| Compound | Symmetry | Case | Theory | Result | observed |
|---|---|---|---|---|---|
| GaCr3Mn2S8 | R-3m | - | r²SCAN | a 7.152 Å; lattice constant c 17.59 Å | - |
| GaPd2Pt3 | C2/m | - | r²SCAN | a 4.861 Å; b 8.439 Å; lattice constant c 8.913 Å; ρ_calc 16.03 g/cm3; average nearest-neighbour interatomic distance 2.676 Å; angle β between the conventional lattice vectors a and c 100.5 deg | - |
| Pd6HfCa | P4/mmm | - | r²SCAN | a 4.044 Å; lattice constant c 8.046 Å | - |
| VTa8N9 | R3m | closely spaced dopants | r²SCAN | a 8.756 Å; lattice constant c 17.17 Å; minimum V–V separation 2.798 Å | - |
| ZrHf3O8 | Pm | F dopant on an O site (site 2 of 8), substitution level 1/16 | r²SCAN | a 5.625 Å; b 3.299 Å; lattice constant c 6.530 Å; average bond length at the dopant site (3 nearest neighbors) 2.271 Å; relative variation of the volume per atom 1.367 % | - |
| Hf3Ti2VN6 | P3m1 | - | PBEsol | a 3.078 Å; lattice constant c 14.96 Å | - |
| Al2Pd9Ti | P4/mmm | Pt dopant on a Pd site (site 3 of 4), substitution level 1/36 | r²SCAN | a 3.888 Å; lattice constant c 11.59 Å; average bond length at the dopant site (12 nearest neighbors) 2.744 Å; relative variation of the volume per atom 0.040 % | - |
| Ir3Mg2Sb | - | (10-10) surface slab, roughly 8 angstroms thick, using the ordered phase's crystallographic axes | PBEsol | a 4.426 Å; b 5.402 Å; average nearest-neighbour interatomic distance 2.587 Å; thickness t measured between outermost atomic centres 6.592 Å | - |
| SnGa3Ni4Sr2 | C222 | Zn dopant on a Ni site (site 2 of 3), substitution level 1/12 | r²SCAN | a 6.108 Å; b 6.141 Å; lattice constant c 9.895 Å; average bond length at the dopant site (4 nearest neighbors) 2.525 Å; relative variation of the volume per atom 1.195 % | - |
| TaHfS2Se2 | C2/m | Br dopant on a S site, substitution level 1/12 | r2SCAN+D3(BJ) | a 13.63 Å; b 3.547 Å; lattice constant c 6.185 Å; average bond length at the dopant site (3 nearest neighbors) 2.837 Å; relative variation of the volume per atom 1.101 % | - |
| NbHf2VC4 | P-1 | - | r²SCAN | a 3.173 Å; b 5.482 Å; lattice constant c 5.493 Å | - |
| Zn3Cd2S5 | C2 | - | r²SCAN | a 12.39 Å; b 5.592 Å; lattice constant c 8.772 Å | - |
| Ca2Pd4SnSi3 | P-4m2 | Ga substituting for Si (5-fold site), 1 in 12 | r²SCAN | a 4.233 Å; lattice constant c 10.42 Å; average bond length at the dopant site (5 nearest neighbors) 2.535 Å; relative variation of the volume per atom 0.547 % | - |
| NaCNS | Pnma | - | HSE06 | a 13.48 Å; b 4.106 Å; lattice constant c 5.664 Å | a = 13.38, b = 4.09, c = 5.66 Å (diffraction, on the paper's own axes) |
| BaZn2Bi2 | P-3m1 | Li substituting for Zn, 1 in 12 | r²SCAN | a 4.702 Å; lattice constant c 8.143 Å; average bond length at the dopant site (4 nearest neighbors) 2.860 Å; relative variation of the volume per atom 0.100 % | - |
| Pt7Co | Fm-3m | Mn dopant on a Co site, substitution level 1/4 | r²SCAN | a 7.830 Å; average bond length at the dopant site (12 nearest neighbors) 2.783 Å; relative variation of the volume per atom 0.366 % | - |
| D019 Ir3W | - | - | r²SCAN | a 5.510 Å; lattice constant c 4.396 Å | a = 5.499, c = 4.394 Å (powder, time-of-flight neutron diffraction) |
| inverse Heusler AlCoFe2 | - | Ga dopant on an Al site, substitution level 1/8 | PBEsol | a 5.628 Å; average bond length at the dopant site (8 nearest neighbors) 2.439 Å; relative variation of the volume per atom 0.081 % | - |
| CsCdZn3As3 | Pmm2 | - | r²SCAN | a 4.234 Å; b 4.311 Å; lattice constant c 10.78 Å | - |
| AlIn2PSb2 | P3m1 | Hg dopant on an In site (site 3 of 4), substitution level 1/16 | r²SCAN | a 4.367 Å; lattice constant c 21.70 Å; average bond length at the dopant site (4 nearest neighbors) 2.763 Å; relative variation of the volume per atom -0.455 % | - |
| K2SiAs2 | Ibam | Al dopant on a Si site, substitution level 1/10 | r²SCAN | a 7.031 Å; b 13.33 Å; lattice constant c 6.350 Å; average bond length at the dopant site (4 nearest neighbors) 2.481 Å; relative variation of the volume per atom 0.424 % | - |
| GaAgPd2 | P4/mmm | - | r²SCAN | a 2.937 Å; lattice constant c 7.048 Å; ρ_calc 10.66 g/cm3; average nearest-neighbour interatomic distance 2.657 Å; minimum atomic pair distance r_min 2.585 Å | - |
| Ir4ScY3 | P4/mmm | - | r²SCAN | a 3.304 Å; lattice constant c 13.95 Å | - |
| Al2Pd | Fm-3m | - | PBEsol | a 5.889 Å | - |